Computed values

With BEEF-vdW, with its ensemble's spread, we obtain for zinc-blende GaAs a ΔE<sub>f</sub> of -0.4 eV atom⁻¹. Experiment gives GaAs (F-43m) a formation enthalpy of -71 kJ/mol (298 K). Calculations on Ba<sub>3</sub>Gd<sub>2</sub>P<sub>4</sub>S<sub>16</sub> in Pbcn with HSE06+D3 (remark: in its own antiferromagnetic order) yield a net magnetization of 0.0 Bohr magnetons per atom. Calculations on Heusler-type Mn<sub>3</sub>Si with DFT (r2SCAN) yield a crystal cohesive energy of 3.79 eV atom⁻¹. With PBE0, we obtain for UAs<sub>2</sub> (uranium arsenide) in P4/nmm a volume of 22 Å³ per atom. Measurements on UAs2 (P4/nmm) find a volume of 21.15 Å³/atom (diffraction). With SCAN, we obtain for Cs<sub>2</sub>ZnGe<sub>3</sub>Te<sub>8</sub> in P2<sub>1</sub>2<sub>1</sub>2<sub>1</sub> an a of 8.213 Å, a b of 13.429 Å and a unit-cell parameter c of 18.928 Å. Measurements on Cs2ZnGe3Te8 (P212121) find a = 8.134, b = 13.114, c = 18.826 Å (293 K, diffraction, on the paper's own axes). Calculations on Ca<sub>3</sub>Fe<sub>2</sub>Si<sub>3</sub>O<sub>12</sub> in Ia-3d with DFT (r2SCAN) yield an a of 12.065 Å. Experiment gives it a = 12.048 Å (garnet, 298 K, X-ray diffraction). With vdW-DF3-opt2, we obtain for rock-salt LiBr in Fm-3m a calculated minimum direct band gap of 5.01 eV. Experimentally, it has an optical gap of 7.2 eV (lowest absorption peak). With rVV10, we obtain for YCu<sub>2</sub> intermetallic in Imma a volume of 18 Å³ per atom. Experimentally, it has a volume of 18.07 Å³/atom (diffraction).